{"compound": "cubic cesium chloride (CsCl)", "space_group": "No. 221", "system": "(110)-plane biaxial strain: -3%", "method": "MS2", "volume [A^3/atom]": 34.0, "experiment": "unstrained CsCl (Pm-3m): volume = 34.84 Å³/atom (diffraction)"}
{"compound": "FeCoNi", "space_group": "P2/m", "method": "WC", "net spin moment [μ_B/atom]": 1.63, "experiment": "Fe0.333Co0.333Ni0.333 (alloy, Fm-3m): saturation moment per atom = 1.702 μB (5 K, SQUID magnetometry)"}
{"compound": "monoclinic scandium aluminate (ScAlO3)", "space_group": "No. 12", "method": "PBEsol", "lattice parameter along the a axis [Å]": 12.59, "cell length b [Å]": 3.116, "unit-cell edge length c [Å]": 5.840, "volumetric mass density [g/cm^3]": 3.551, "mean nearest-neighbour (NN) spacing [Å]": 1.829, "angle between the a and c axes of the conventional cell [deg]": 101.8, "experiment": "ScAlO3 (perovskite, Pnma): density = 4.28 g/cm³"}
{"compound": "MoSTe", "system": "freestanding sheet", "method": "SCAN", "remark": "doubtful", "conduction band minimum below the vacuum level [eV]": 3.37}
{"compound": "tetragonal Cd3Ca2As3", "space_group": "No. 99", "method": "LDA", "theoretical energy band gap [eV]": 0.00}
{"compound": "tetragonal ordered InP0.5Sb0.5", "space_group": "No. 115", "method": "PBEsol", "remark": "without LO-TO splitting", "highest phonon wavenumber at q = 0 (without LO–TO splitting) [cm-1]": 277}
{"compound": "SnSiGe2", "space_group": "P3m1", "method": "PET-OMAD-S (machine-learned potential)", "lowest zone-center optical phonon frequency (negative if imaginary) [cm-1]": 50.19}
{"compound": "hexagonal silicon dioxide (SiO2)", "space_group": "No. 180", "system": "(0001)-plane biaxial strain: -2%", "method": "PBEsol", "strain energy per atom [meV atom⁻¹]": 4.946, "mean biaxial stress (tension positive) [GPa]": -2.790}
{"compound": "cubic indium monosulfide (InS)", "space_group": "No. 225", "method": "PBE+D3(BJ)", "bulk modulus B0 [GPa]": 64}
{"compound": "trigonal Sn3S5Se", "space_group": "No. 156", "method": "PBEsol+D3(BJ)", "remark": "doubtful: it includes the strain energy of another functional's geometry", "ΔEf [eV atom⁻¹]": -0.56}
{"compound": "NiAs-type niobium monosulfide", "method": "r²SCAN", "lattice parameter along the a axis [Å]": 3.295, "unit-cell edge length c [Å]": 6.626, "volumetric mass density [g/cm^3]": 6.663, "mean nearest-neighbour (NN) spacing [Å]": 2.522, "shortest bond length from Nb to its first coordination sphere [Å]": 2.522, "longest center-to-vertex distance in the Nb coordination polyhedron [Å]": 2.522, "experiment": "a = 3.33, c = 6.39 Å (NiAs type)"}
{"compound": "tetragonal HfAl2BaO6", "space_group": "No. 123", "method": "GW (G0W0 from PBE)", "theoretical energy band gap [eV]": 3.46}
{"compound": "trigonal InScYN3", "space_group": "No. 156", "method": "PBEsol", "theoretical minimum vertical band gap [eV]": 1.984}
{"compound": "zinc-blende SiGe", "space_group": "F-43m", "system": "at 4 GPa", "method": "LDA", "lattice parameter along the a axis [Å]": 5.418, "volumetric mass density [g/cm^3]": 4.205, "mean nearest-neighbour (NN) spacing [Å]": 2.346, "shortest bond length from Si to its first coordination sphere [Å]": 2.346, "longest center-to-vertex distance in the Si coordination polyhedron [Å]": 2.346, "volume change [%]": -4.169}
{"compound": "WO3", "space_group": "Pm-3m", "system": "-0.8% uniaxial strain along [001]", "method": "PBEsol", "volume [A^3/atom]": 13.7, "experiment": "unstrained WO3 (P21/c): volume = 13.24 Å³/atom (diffraction)"}
{"compound": "K2SnBrClI4", "space_group": "I4mm", "method": "PET-MAD-S 1.6 (machine-learned potential)", "ΔEf [eV atom⁻¹]": -1.28}
{"compound": "monoclinic Cu2IrNiCo4", "space_group": "No. 10", "method": "PBEsol", "density of states within about 0.2 eV of the Fermi energy [states/eV per atom]": 1.223, "spin polarization around the Fermi energy [%]": -59.21, "largest atomic spin magnetic moment [μB]": 1.716}
{"compound": "orthorhombic ordered SrZr0.5Ti0.5O3", "space_group": "No. 38", "method": "rigid-ion Morse (force field)", "remark": "doubtful", "lowest zone-center optical phonon frequency (negative if imaginary) [cm-1]": -78.97}
{"compound": "tetragonal NbRuSr2O6", "space_group": "No. 123", "system": "(110)-plane biaxial strain: +1.6%", "method": "PBE", "net spin moment [μ_B/atom]": 0.12}
{"compound": "monoclinic SnCdCu2O4", "space_group": "No. 12", "method": "PBE+D3", "volume [A^3/atom]": 14.5}
{"compound": "wurtzite gallium antimonide", "space_group": "No. 186", "method": "PBEsol", "lattice parameter along the a axis [Å]": 4.309, "unit-cell edge length c [Å]": 7.097, "volumetric mass density [g/cm^3]": 5.573, "mean nearest-neighbour (NN) spacing [Å]": 2.643, "shortest Ga–X distance (X any atom) [Å]": 2.643, "experiment": "GaSb (F-43m): density = 5.61 g/cm³ (300 K)"}
{"compound": "monoclinic ZrSi7C8", "space_group": "No. 6", "method": "HSE06@PBE", "theoretical energy band gap [eV]": 2.34}
{"compound": "MnZnTi2O6", "space_group": "R3", "system": "+2.25% shear strain between [1-100] and [11-20]", "method": "rigid-ion Morse (force field)", "strain energy per atom [meV atom⁻¹]": 1.611, "shear component of the stress tensor [GPa]": 2.129}
{"compound": "cubic ordered Sn0.5Ge0.5", "space_group": "No. 216", "system": "at p = 3 GPa", "method": "PBE", "remark": "without LO-TO splitting", "highest phonon wavenumber at q = 0 (without LO–TO splitting) [cm-1]": 234}
{"compound": "rhombohedral TaLaBa2O6", "space_group": "No. 148", "method": "PBE", "ΔEf [eV atom⁻¹]": -3.06}
{"compound": "monoclinic ordered MoS0.25Se1.5Te0.25", "space_group": "No. 6", "system": "+4.5% [010] uniaxial strain", "method": "LDA", "theoretical energy band gap [eV]": 0.50}
{"compound": "rhombohedral ZnPb3Se4", "space_group": "No. 166", "system": "constrained to the Pb3ZnS4 lattice", "method": "PBE", "remark": "doubtful", "density of states within about 0.2 eV of the Fermi energy [states/eV per atom]": 0.024}
{"compound": "cubic RhMn", "space_group": "No. 221", "method": "PBE", "net spin moment [μ_B/atom]": 2.02}
{"compound": "B2 iron rhodium", "space_group": "No. 221", "method": "PBEsol", "stiffness matrix element C12 [GPa]": 191.8, "stiffness matrix element C44 [GPa]": 124.9, "largest atomic spin magnetic moment [μB]": 3.104, "orientationally averaged unscreened plasma frequency [eV]": 5.816, "direction-averaged resistivity scaling figure of merit (ρ0λ) [10⁻¹⁶ Ω m²]": 7.660, "Hill-averaged Poisson ratio": 0.330, "experiment": "ordered moment = 3.3 μB (for Fe, neutron diffraction)"}
{"compound": "rhombohedral NiCoSi4", "space_group": "No. 166", "method": "r²SCAN", "lattice parameter along the a axis [Å]": 3.767, "unit-cell edge length c [Å]": 18.50, "volumetric mass density [g/cm^3]": 5.038, "mean nearest-neighbour (NN) spacing [Å]": 2.290, "shortest bond length from Ni to its first coordination sphere [Å]": 2.320, "longest center-to-vertex distance in the Ni coordination polyhedron [Å]": 2.345}
{"compound": "rhombohedral molybdenum diselenide (MoSe2)", "space_group": "No. 160", "system": "constrained to the MoS2 lattice", "method": "rVV10", "remark": "without LO-TO splitting", "highest phonon wavenumber at q = 0 (without LO–TO splitting) [cm-1]": 347, "experiment": "MoSe2 (monolayer, P63/mmc): highest zone-centre phonon = 355.1 cm⁻¹ (monolayer, 4 K, near-resonant Raman)"}
{"compound": "rhombohedral zinc metastannate (ZnSnO3)", "space_group": "No. 155", "method": "PBEsol", "ΔEf [eV atom⁻¹]": -1.61}